Computed values

Crystal, Symmetry, Case, Functional, Remark, Result, expt.
ordered HfS1.5Se0.5, -, 2D slab, r²SCAN, -, a 3.681 Å; b 6.369 Å; distance between the outermost atomic planes 3.025 Å, -
1T-vanadium(IV) telluride, -, "2D slab, 2-layer-thick film", vdW-DF-C09, -, computed band gap 0.0 eV, -
rocksalt scandium(III) nitride, -, "(001) surface, 9.0 Å thick", r²SCAN, -, ionization potential 3.7 eV, -
HfW2TiO8, Cmmm, "F_O (next to 1 Hf and 2 W), 1 out of 16", GGA-PBEsol, -, substitution energy 0.0 eV, -
β-Ge3N4, P63/m, "(0001) surface, 6.2 Å film", SevenNet-0 (machine-learned potential), -, surface energy 1.8 J m-2, -
diamond cubic elemental silicon, Fd-3m, "neutral O_i, 32-site supercell, all Δμ = 0 relative to the elemental phases", SevenNet-l3i5 (machine-learned potential), -, E_form -1.9 eV, -
MgHg2S2Se, P3m1, "(11-20) surface, 4.3 Å film", MACE-MPA-0 (machine-learned potential), -, surface energy 0.1 J m-2, -
α-anhydrous cadmium sulfate, -, "(100) surface, 9.8 Å thick", r2SCAN+D3(BJ), -, computed direct band gap 4.042 eV, -
silicon(IV) selenide, I-42d, -, r²SCAN, doubtful: it includes the strain energy of another functional's geometry, ΔEf -0.5 eV atom⁻¹, "SiSe2 (Ibam): formation enthalpy -180 kJ/mol (298 K, thermochemical tables)"
Pt3Ga7, Im-3m, "neutral Pt_i, Pt-rich limit, 40-atom supercell", PET-OMAD-S (machine-learned potential), -, E_form 0.6 eV, -
ordered WS0.25Se1.75, Pm, "neutral V_Se (site 3 of 7), 24-site supercell, all Δμ = 0 relative to the elemental phases", PET-OMat-S (machine-learned potential), doubtful: it includes the strain energy of another functional's geometry, E_form 2.9 eV, -
MgCdZn2O4, P3m1, "(11-20) surface, 8.4 Å thick", GGA-PBE, -, ionization potential 5.6 eV, -